{"formula": "AlAuTe2", "sg": "#122", "case": "(101) face", "xc": "r2SCAN+rVV10", "surface energy [J m-2]": 0.32}
{"formula": "Ni31MnO32", "sg": "Pmmm", "xc": "r2SCAN+U", "ΔH_f [eV/atom]": -1.25}
{"formula": "WSi2N4", "sg": "#194", "xc": "hybrid DFT (HSE06)", "calculated lowest direct bandgap [eV]": 2.98, "calculated E_g (with SOC) [eV]": 2.57}
{"formula": "Lu2Ca3O6", "sg": "#164", "xc": "DFT (r2SCAN)", "V/N [Å3/atom]": 13.4}
{"formula": "wurtzite-derived zinc silicon nitride", "case": "(320) face", "xc": "r2SCAN+rVV10", "remark": "may be polar", "surface energy [J m-2]": 2.61}
{"formula": "Ir2Nb", "sg": "#124", "case": "(201) face", "xc": "r2SCAN+rVV10", "remark": "perhaps lowered by a distortion", "surface energy [J m-2]": 2.41}
{"formula": "BaB2O4", "sg": "R3c", "xc": "r2SCAN+rVV10", "calculated lowest direct bandgap [eV]": 5.52}
{"formula": "Al3SbTe3", "sg": "#33", "xc": "hybrid DFT (HSE06)", "calculated lowest direct bandgap [eV]": 2.14, "calculated E_g (with SOC) [eV]": 1.78}
{"formula": "Pd5CoTe4", "sg": "#5", "xc": "DFT (PBEsol)", "V/N [Å3/atom]": 20.0}
{"formula": "Ba2RhPd", "sg": "Cm", "xc": "DFT (r2SCAN)", "V/N [Å3/atom]": 29.9}
{"formula": "zinc germanium nitride", "sg": "#21", "xc": "hybrid DFT (HSE06)", "net spin moment [Bohr magnetons per atom]": 0.00}
{"formula": "VSn2La12NaO24", "sg": "#146", "xc": "DFT (r2SCAN)", "V/N [Å3/atom]": 17.2}
{"formula": "ZrWC2", "sg": "P63/mmc", "case": "(20-23) surface", "xc": "DFT (r2SCAN)", "surface energy [J m-2]": 2.67}
{"formula": "Na2HgTe", "sg": "Fm-3m", "xc": "hybrid DFT (HSE06)", "calculated lowest direct bandgap [eV]": 1.12}
{"formula": "Sr3Sc2O5Cl2", "sg": "I4/mmm", "xc": "DFT (r2SCAN)", "V/N [Å3/atom]": 16.6}
{"formula": "GeO2", "sg": "I4/m", "observed": "GeO2 (rutile structure, P42/mnm): bulk modulus 257.6 GPa (298 K, adiabatic)", "xc": "DFT (PBEsol)", "compression modulus [GPa]": 135}
{"formula": "TiO2", "sg": "Pbcn", "observed": "TiO2 (anatase, I41/amd): electron mass 1 m_e (approximate)", "xc": "r2SCAN, over all directions", "electron effective mass m* [m0]": 1.78}
{"formula": "Ca3Th3F16", "sg": "P321", "case": "(10-10) surface", "xc": "r2SCAN+rVV10", "surface energy [J m-2]": 0.62}
{"formula": "PbCd5O10B2", "sg": "#62", "xc": "hybrid DFT (HSE06)", "calculated band gap E_g [eV]": 2.12}
{"formula": "1T-ZrTe2", "sg": "P-3m1", "case": "(0001) surface", "xc": "r2SCAN+rVV10", "surface energy [J m-2]": 0.18}
{"formula": "wurtzite beryllium sulfide", "case": "phosphorus substituting for sulfur (P_S)", "xc": "the study of a defect (r2SCAN+rVV10, against HSE06's band edges, with one trapped carrier's self-interaction removed)", "ΔH_f of the defect at E_F = E_VBM + E_g/2 in its most favorable growth limit [eV]": 0.66}
{"formula": "Mo3Ta2Mg2N8", "sg": "#63", "case": "(102) face", "xc": "DFT (r2SCAN)", "work function Φ [eV]": 3.50}
{"formula": "SnCa6O8", "sg": "#65", "xc": "hybrid DFT (HSE06)", "calculated band gap E_g [eV]": 4.72}
{"formula": "orthorhombic GeS", "sg": "Pnma", "case": "(100) surface", "observed": "GeS (Pnma): electron affinity 4.11 eV (photoemission ionisation energy minus band gap); GeS (orthorhombic (GeS-type, Pnma)): ionisation energy 5.7 eV (photoemission)", "xc": "HSE06, as a correction to r2SCAN+rVV10", "ionization energy I from DFT-HSE06 [eV]": 5.19, "E_vac − E_CBM (HSE06, most stable face) [eV]": 3.41}